Simulation summary

[HSE06@PBE] pyrite-type MgF2: calculated widest DOS gap near the Fermi level EF = 9.309 eV, calculated energy gap between occupied and unoccupied states = 9.309 eV; vs expt.: MgF2 (P42/mnm): optical gap = 11.8 eV (single crystal)
[PBE] SnZnO3 in R32, silver at the zinc position (AgZn), with 12.5% silver: calculated widest DOS gap near the Fermi level EF = 0.532 eV, calculated energy gap between occupied and unoccupied states = 0.000 eV; vs expt.: undoped SnZnO3 (R-3): optical gap = 3.7 eV (at an unstated temperature, by optical absorption)
[PBE] cubic TiSrO3, tantalum at the titanium position (TaTi), substituted fraction x = 1/8: calculated widest DOS gap near the Fermi level EF = 2.087 eV, calculated energy gap between occupied and unoccupied states = 0.000 eV; vs expt.: undoped TiSrO3 (Pm-3m): band gap = 3.2 eV (powder, photoelectrochemical photocurrent spectrum)
[HSE06] InAl2N3 in Cm: calculated widest DOS gap near the Fermi level EF = 3.279 eV, calculated energy gap between occupied and unoccupied states = 3.279 eV
[PBE0] Mn3Na2O7 in P-1, hydrogen at the oxygen position (HO) (site 5 of 7), substituted fraction x = 1/14 (remark: doubtful): calculated widest DOS gap near the Fermi level EF = 2.498 eV
[PBE] LaYTa2O8 in P2, neutral Ta vacancy (site 1 of 2), 24-atom cell: calculated widest DOS gap near the Fermi level EF = 3.069 eV, calculated energy gap between occupied and unoccupied states = 0.000 eV
[LDA] alpha-BeO: calculated widest DOS gap near the Fermi level EF = 7.556 eV, calculated energy gap between occupied and unoccupied states = 7.556 eV; vs expt.: band gap = 10.6 eV
[HSE06@PBE] 6H-GeC, neutral carbon-on-germanium antisite defect (CGe) (site 1 of 3), 36 atoms per supercell: calculated widest DOS gap near the Fermi level EF = 2.678 eV, calculated energy gap between occupied and unoccupied states = 2.678 eV
[HSE06@PBE] K2PdCl4 in P4/mmm (remark: doubtful): calculated widest DOS gap near the Fermi level EF = 2.986 eV; vs expt.: optical gap = 1.83 eV (single crystal, 8 K, optical absorption)
[PBE+SOC] rutile GeO2, antimony at the germanium position (SbGe), substituted fraction x = 1/8: calculated widest DOS gap near the Fermi level EF = 0.790 eV, calculated energy gap between occupied and unoccupied states = 0.000 eV; vs expt.: undoped GeO2 (rutile, P42/mnm): band gap = 4.68 eV (10 K, optical absorption)
[LDA] Ge7Si3 in R3m, aluminum at the silicon position (AlSi) (site 2 of 3), substituted fraction x = 1/12: calculated widest DOS gap near the Fermi level EF = 0.477 eV, calculated energy gap between occupied and unoccupied states = 0.000 eV
[PBE] Y2Sc4O9 in R3, neutral scandium vacancy (VSc) (5-fold site), 60 atoms per supercell: calculated widest DOS gap near the Fermi level EF = 2.727 eV, calculated energy gap between occupied and unoccupied states = 0.417 eV
[r²SCAN] In2MgS4 in I41/amd: calculated widest DOS gap near the Fermi level EF = 2.225 eV, calculated energy gap between occupied and unoccupied states = 2.225 eV
[PBE] GaInAl2O6 in P-3m1, neutral oxygen vacancy (VO) (next to 1 Al and 3 Ga), 30 atoms per supercell: calculated widest DOS gap near the Fermi level EF = 1.292 eV, calculated energy gap between occupied and unoccupied states = 1.292 eV
[optB88-vdW] B1 AlN: calculated widest DOS gap near the Fermi level EF = 4.610 eV, calculated energy gap between occupied and unoccupied states = 4.610 eV; vs expt.: AlN (phase not stated): band gap = 6.2 eV (extrapolated to 0 K, Varshni fit)
[r2SCANh] SnSi4C5 in R3m, nitrogen at the carbon position (NC) (site 3 of 5), with 6.67% nitrogen: calculated widest DOS gap near the Fermi level EF = 1.253 eV, calculated energy gap between occupied and unoccupied states = 0.000 eV
[LDA] B3As2Sb in Imm2, germanium at the arsenic position (GeAs), substituted fraction x = 1/10 (remark: doubtful: the k-points may have missed a band edge, or a crossing of bands): calculated widest DOS gap near the Fermi level EF = 0.842 eV, calculated energy gap between occupied and unoccupied states = 0.000 eV
[WC] Zn5CdS3Se3 in P3m1: calculated widest DOS gap near the Fermi level EF = 0.672 eV, calculated energy gap between occupied and unoccupied states = 0.672 eV
[PBE0@PBE] AlIn2As3 in Cm: calculated widest DOS gap near the Fermi level EF = 1.533 eV, calculated energy gap between occupied and unoccupied states = 1.533 eV
[HSE03] Li2TiF6 in P42/mnm: calculated widest DOS gap near the Fermi level EF = 6.362 eV, calculated energy gap between occupied and unoccupied states = 6.362 eV
[GFN1-xTB (tight binding)] SiGe in R3m, biaxial ε∥ = +0.5% in (0001) ∥ {111}_cubic: calculated widest DOS gap near the Fermi level EF = 0.226 eV, calculated energy gap between occupied and unoccupied states = 0.226 eV; vs expt.: Si0.5Ge0.5 (alloy, amorphous): optical gap = 1.43 eV (film, hydrogenated a-Si,Ge:H, about 50 at.% Ge, magnetron sputtered, Tauc plot)
[PBE] LiKTe in P4/nmm, sodium at the potassium position (NaK), substituted fraction x = 1/8: calculated widest DOS gap near the Fermi level EF = 2.407 eV, calculated energy gap between occupied and unoccupied states = 2.407 eV
[PBE] Al2PAs in R3m, biaxial ε∥ = -1% in (0001) ∥ {111}_cubic: calculated widest DOS gap near the Fermi level EF = 1.274 eV, calculated energy gap between occupied and unoccupied states = 1.274 eV
[HSE06@PBE] Zn2MgO3 in P3m1, neutral oxygen vacancy (VO) (site 5 of 6), 36 atoms per supercell: calculated widest DOS gap near the Fermi level EF = 1.711 eV, calculated energy gap between occupied and unoccupied states = 1.711 eV; vs expt.: Zn2MgO3 (alloy, P63mc): band gap = 3.99 eV (film, optical transmission)